In3SnBi (P21/m) was studied in PBEsol, where its atomic volume equals 27.2 Å³ per atom.
Within HSE06, Sc2Te3 (Fddd) is found to have an atomic volume of 30.1 Å³ per atom. Measurements on it find a volume of 29.41 Å³/atom (298 K, diffraction).
AuZrPO5 (C2/c) was studied in PBEsol, where its atomic volume equals 13.9 Å³ per atom.
Within vdW-DF2, MoF$_{6}$ (molybdenum fluoride) (P$\bar{3}$1m) (at 1.5 GPa) is found to have an atomic volume of 13.4 Å³ per atom. As measured, MoF6 (Pnma) at ambient pressure has a volume of 14.21 Å³/atom (diffraction).
Within r2SCAN+D3(BJ), C$_{2}$H$_{4}$Sb$_{4}$ (P2$_{1}$/c) is found to have an atomic volume of 17.9 Å³ per atom.
Sr3Bi2O4Te2 (R-3m) was studied in HSE06+D3(BJ), where its atomic volume equals 20.6 Å³ per atom.
K$_{3}$AlF$_{6}$ (potassium aluminum fluoride) (I4/m) was studied in PBEsol, where its atomic volume equals 15.4 Å³ per atom.
TaV3Ir2Co4 (Pmc21) was studied in SevenNet-0 (machine-learned potential), where its atomic volume equals 13.1 Å³ per atom.
Within LDA, Br (Immm) is found to have an atomic volume of 26.5 Å³ per atom. In experiments on Br (Cmce), the volume is 32.57 Å³/atom (123 K, diffraction).
ordered ZnS$_{0.6}$Se$_{0.4}$ (R3m) was studied in Stillinger-Weber (force field), where its atomic volume equals 21.0 Å³ per atom.
Within EAM (force field), CoNiCu$_{3}$ intermetallic (Imm2) (at 10 GPa) is found to have an atomic volume of 10.8 Å³ per atom.
Within HSE06, CaInSi (P63/mmc) (at 2 GPa) is found to have an atomic volume of 22.1 Å³ per atom.
Within PET-OMat-S (machine-learned potential), Hf2ZrGe2 (P4/mbm) is found to have an atomic volume of 19.2 Å³ per atom.
V6MnCo (Cmmm) (at 10 GPa) was studied in MACE-MPA-0 (machine-learned potential), where its atomic volume equals 12.1 Å³ per atom.
Within LDA, Na$_{3}$Ba$_{3}$P$_{2}$Bi (P$\bar{6}$2m) (at 3 GPa) is found to have an atomic volume of 27.0 Å³ per atom.
MgHf$_{3}$N$_{4}$ (magnesium hafnium nitride) (I4/mmm) was studied in MACE-MPA-0 (machine-learned potential), where its atomic volume equals 11.3 Å³ per atom.